Calculated properties

At the r2SCAN+U level, MgMn4O8 (space group P-1) shows a density of 4.28 g/cm³ and an energy above competing phases of 53 meV/atom.

According to DFT (r2SCAN), CdHgNa2 (space group F-43m) has an energy of formation of -0.18 eV per atom.

At the r2SCAN+U level, Mn4O5V (space group P2_1/m) shows an energy of formation of -2.00 eV per atom.

According to r2SCAN, contact part, Fe9O10 (space group P-1) (element: Fe) has a contact hyperfine field at Fe of 29.0 T.

According to r2SCAN+U, CaMnO5Sr3 (space group C2/m) has a calculated least direct gap of 3.05 eV.

At the r2SCAN+U level, Li4Mo5O10 (space group C2/m) shows a volume of 10.7 Å³ per atom.

At the DFT (r2SCAN) level, H6NaTaW (space group F-43m) shows a calculated band gap of 1.22 eV.

At the DFT (r2SCAN) level, Be2CaO3 (space group Aea2) shows a volume of 9.1 Å³ per atom.

At the hybrid DFT (HSE06) level, B4Bi2O6Se3 (space group P-3) shows a calculated band gap of 1.05 eV.

At the DFT (r2SCAN) level, F6TiTl2 (space group P-3m1) shows a calculated band gap of 4.12 eV.

At the DFT (r2SCAN) level, Sc2Co3Al (space group P63/mmc) shows a density of 5.56 g/cm³, a cohesive energy of 4.69 eV/atom and a states at Fermi level of 0.714 per eV per atom.

According to r2SCAN+rVV10, S13Sn3 (space group P2_1/m) has a density of 3.24 g/cm³, an energy above competing phases of 26 meV/atom and a cohesive energy of 3.42 eV/atom.

According to PBEsol against the same mixture, Al3Be28C14N3 (space group Imm2) (compare: mixture) has an energy in PBEsol above the mixture of its competing phases of 32 meV per atom.

At the hybrid DFT (HSE06) level, Ge5Hf11O32 (space group P2) shows a calculated least direct gap of 5.75 eV, a calculated band gap with spin-orbit coupling of 5.66 eV, a density of 8.84 g/cm³ and an energy above competing phases of 58 meV/atom.

According to DFT (PBE), monoclinic BaCO3 has an energy of formation of -2.28 eV per atom. Experiment gives BaCO3 (Pnma) a formation enthalpy of -1213 kJ/mol (298 K).

According to PBE0, HfO2 (space group Pmn2_1) has a calculated least direct gap of 6.57 eV, a density of 10.45 g/cm³ and an energy above competing phases of 44 meV/atom. Experimentally, HfO2 (monoclinic, P21/c) has a smallest direct gap of 5.61 eV (powder, 300 K, diffuse reflectance). Experimentally, HfO2 (phase not stated) has a density of 10.1 g/cm³.

At the PBE linear response, Monte Carlo level, Fe2Co4AlAs (space group P4/mmm) (transition: Curie) shows a Curie temperature by linear response of 1089 K.

According to DFT (r2SCAN), NbRbS2 (space group P6_3/mmc) has a density of 4.76 g/cm³, an energy above competing phases of 54 meV/atom and a cohesive energy of 4.61 eV/atom.

At the r2SCAN+rVV10 level, CuFeO(PO4) (space group C2/c) shows a density of 4.40 g/cm³ and a cohesive energy of 5.16 eV/atom.

According to DFT (r2SCAN), As2Ba2Ca2O (space group I4/mmm) has an electronic permittivity by r2SCAN of 7.44.

At the hybrid DFT (HSE06) level, BeCu2Se4Si (space group Pmn2_1) shows a calculated band gap of 1.86 eV.

According to DFT (PBEsol), Ta3W2 (space group I4/mmm) has an energy of formation of -0.09 eV per atom.

At the DFT (r2SCAN) level, Au4Cr (space group I4/m) shows a volume of 17.1 Å³ per atom.

At the DFT (PBE) level, Fe8V4Y (space group I4/mmm) shows a largest atomic moment of 1.68 μB, a magnetisation of 0.64 T and a size of the spin polarisation at Fermi level of 7 %.

According to HSEsol, Se2SnTa (space group P6_3/mmc) has a net moment of 0.00 μB per atom.

According to DFT (r2SCAN), B6Ru9Th2 (space group P6/mmm) (ISPIN = 1) has an energy of formation of -0.40 eV per atom.

At the r2SCAN+rVV10 level, AsCrTe3 (space group Pmc2_1) shows a volume of 27.6 Å³ per atom.

According to DFT (r2SCAN), Ag7F15Zr (space group Cm) (gap: HSE06, wavelength: 808, thickness: 500) has a calculated Kane energy of the transition across the least direct gap of 0.00 eV.

At the DFT (PBE) level, F4FeLi2 (space group Cmmm) shows a calculated band gap of 0.62 eV.

At the DFT (r2SCAN) level, CSi3Ta5 Nowotny phase shows an energy of formation of -0.64 eV per atom.

At the DFT (r2SCAN) level, LiB4F13 (space group P1) shows an energy above competing phases of 13 meV/atom.

At the hybrid DFT (HSE06) level, Br6CsInSn2 (space group Pmc2_1) shows a calculated band gap of 1.88 eV.